Calculated properties

We ran GGA-PBE on MoTiN2 (P-3m1) and found that its cell volume per atom is 9.9 Å3/atom. We ran PBE+rVV10L on PbSi4CGe4 (R3m) and found that its theoretical band gap is 0.00 eV. When WMoN2 (P3m1) (+2% biaxial strain in the (0001) plane) is calculated with r²SCAN, the N(E) within ~0.4 eV of EF is 0.368 states/eV per atom. We ran GGA-PBE on Cu2SiO4 (I41/amd) and found that its cell volume per atom is 11.5 Å3/atom. We ran PET-OMat-S (machine-learned potential) on Ge3Si3N8 (P-6) (-2% biaxial strain in the (0001) plane) and found that its energy relative to the unstrained structure is 13.18 meV atom⁻¹ and its mean biaxial stress (tension positive) is -9.177 GPa. We ran rSCAN on CdZnSSe (P3m1) (on the lattice of MgZnSSe) and found that its hole effective mass (harmonic mean over directions) is 0.395 m₀. We ran r²SCAN on HgIr4Mn2Ge (R-3m) (+1.5% biaxial strain in the (0001) plane) and found that its cell volume per atom is 15.0 Å3/atom. We ran MACE-MPA-0+D3(BJ) (machine-learned potential) on La2LuAlO6 (C2/m) and found that its formation enthalpy is -3.66 eV per atom. When MoTi2N3 (I4/mmm) is calculated with GGA-PBE, the N(E) within ~0.2 eV of EF is 0.557 states/eV per atom. When PbSrO3 (I4/mcm) is calculated with SevenNet-0 (machine-learned potential), the cell volume per atom is 15.4 Å3/atom. As measured, PbSrO3 (Pnma) has a volume of 14.54 Å³/atom (diffraction). When V2ErYO8 (I-4) (+3% biaxial strain in the (001) plane) is calculated with GGA-PBEsol, the largest local magnetic moment (spin contribution) is 2.859 μB, the energy relative to the unstrained structure is 16.05 meV atom⁻¹ and the mean biaxial stress (tension positive) is 7.239 GPa. When Ba2SiN2Cl2 (C2/m) is calculated with GGA-PBE (remark: doubtful), the mean distance d_avg of the 3 nearest atoms from the Ba site is 2.744 angstrom. We ran GGA-PBE on Sn2PbSrO6 (Amm2) (+3% uniaxial strain along [010]) and found that its electron effective mass m* is 0.54 m₀. We ran GGA-PBEsol on SnGeSSe (Pm) (+2% biaxial strain in the (001) plane) and found that its theoretical minimum direct band gap is 0.981 eV. When Cd3ZnO4 (Pm-3m) is calculated with GGA-PBE, the N(E) within ~0.4 eV of EF is 0.047 states/eV per atom. We ran MACE-MPA-0 (machine-learned potential) on a free-standing 2D crystal of SnPbI4 and found that its formation enthalpy is -0.76 eV per atom. When ZrSiC2 (R3m) is calculated with GGA-PBEsol, the electron effective mass m* is 0.49 m₀. When La3TiSc2O9 (Cmmm) is calculated with WC, the cell volume per atom is 12.8 Å3/atom. We ran PBE+D3(BJ) on AuSe (P63mc) and found that its mass per unit volume is 9.130 g/cm^3, its ⟨dNN⟩ is 2.503 angstrom, its unit-cell parameter a is 4.022 angstrom, its c-axis lattice parameter is 7.164 angstrom and its minimum Au–neighbor distance d_min is 2.503 angstrom. We ran r²SCAN on Ta2NbWO8 (Imm2) (+1.6% biaxial strain in the (001) plane, other dimensions held) (remark: doubtful: the cells may differ in a second way, such as a distortion that only some of them made, so their differences needn't come from the stated change) and found that its N(E) within ~0.4 eV of EF is 0.386 states/eV per atom. When FeCr3C4 (Pmmm) is calculated with r²SCAN, the total magnetic moment per atom is 0.89 μ_B/atom. We ran GGA-PBE on Al4As3Sb (Cm) (+0.5% biaxial strain in the (010) plane) and found that its hole effective mass (harmonic mean over directions) is 0.211 m₀, its energy relative to the unstrained structure is 0.485 meV atom⁻¹ and its mean biaxial stress (tension positive) is 0.649 GPa. When Mg2Ge2N3Cl3 (R3) (+3.6% biaxial strain in the (10-10) plane) is calculated with GGA-PBEsol, the theoretical minimum direct band gap is 1.617 eV. We ran PBEsol+D3 on Ga3PO7 (R3m) (remark: doubtful) and found that its hole effective mass (harmonic mean over directions) is 1.928 m₀. We ran PET-MAD-S 1.6 (machine-learned potential) on ZnCdTe2 (Pmc21) and found that its lowest q = 0 optical phonon frequency ν_opt (minus sign if imaginary) is 29.72 cm^-1. When CrB-type ZrCu (-1.5% biaxial strain in the (100) plane) is calculated with r²SCAN, the cell volume per atom is 17.2 Å3/atom. When In2BAs3 (P3m1) is calculated with SevenNet-0 (machine-learned potential), the cell volume per atom is 23.7 Å3/atom. When GaAlFe4O8 (F-43m) is calculated with GGA-PBEsol, the largest local magnetic moment (spin contribution) is 3.822 μB. When ZrHfN2 (C2/m) is calculated with vdW-DF-cx, the N(E) within ~0.2 eV of EF is 0.257 states/eV per atom. We ran PET-OMat-S (machine-learned potential) on AlTi (P4/mmm) (on the lattice of MnAl) and found that its bulk modulus is 227 GPa. In the lab, unstrained AlTi (γ, P4/mmm) shows a bulk modulus of 111 GPa. We ran PET-OMat-S (machine-learned potential) on GeBiSbTe4 (I-4m2) and found that its cell volume per atom is 33.5 Å3/atom. We ran MACE-MPA-0 (machine-learned potential) on Ga2PAs (P-4m2) (+1% biaxial strain in the (100) plane) and found that its energy relative to the unstrained structure is 1.969 meV atom⁻¹ and its mean biaxial stress (tension positive) is 1.407 GPa.